Computed values

compound	symmetry	system	theory	remark	result	observed
HfSi	P6₃/mmc, #194	-	MACE-MPA-0 (machine-learned potential)	doubtful: it relaxed to a cell whose proportions differ from the given one's by over 8%	volume 19.4 Å³/atom	HfSi (Pnma): volume 16.97 Å³/atom (diffraction)
Ag₂In	R3m, #160	(112̄0)-oriented surface, d_slab = 4.5 Å	LDA	-	mean distance to the nearest neighbour 2.726 Å; distance between the film's outermost nuclei 3.598 Å; shortest distance between two atoms 2.661 Å	-
ordered Ga₀.₅Al₀.₅N	P3m1, #156	neutral N-site vacancy (V_N) (next to 1 Al and 3 Ga), simulation box of 36 atoms	AM05	doubtful: the moment doesn't fit the electron count, so bands are partly filled on this k-mesh	net spin moment of the cell 0.526 μB; largest spin moment on one atom 0.080 μB	-
ordered Zr₀.₅Ti₀.₅S₂	P2₁2₁2, #18	-	PBE	-	volume 21.1 Å³/atom	-
ZrNbC₂	R3̄m, #166	-	PBEsol	-	density of states within about 0.2 eV of the Fermi level 0.315 states/eV per atom; mean Fermi velocity 6.332 10⁵ m/s	-
rock-salt PbSe	Fm-3m	-	PW91	-	volume 29.9 Å³/atom	volume 28.71 Å³/atom (diffraction)
CaMg2Bi2	P-3m1	(0001) surface, 22.8 Å film	PBE0@PBE	-	calculated band gap 1.79 eV	-
ordered WS₁.₅Te₀.₅	P3m1, #156	neutral W self-interstitial (Wᵢ), relative to the pure elements, supercell of 24 atoms	r2SCAN+rVV10	doubtful: it includes the strain energy of another functional's geometry	formation energy 4.73 eV	-
ordered Hf₀.₅Ti₀.₅O₂	Pc, #7	-	MACE-MPA-0 (machine-learned potential)	-	volume 11.1 Å³/atom	-
LiRuSn₄	I4/mcm, #140	neutral Li antisite on the Ru site (Li_Ru), simulation box of 24 atoms	PBE	-	mean outward shift of the defect site's first shell of neighbours 0.055 Å; largest shift of a host atom 0.082 Å	-
InAuS3	Cc	-	PBEsol	doubtful	hole mass (harmonic mean over directions) 1.500 m_e	-
Ce2PAs	R-3m	(11-20) surface, 4.1 Å film	PBEsol	-	surface energy 1.35 J/m2	-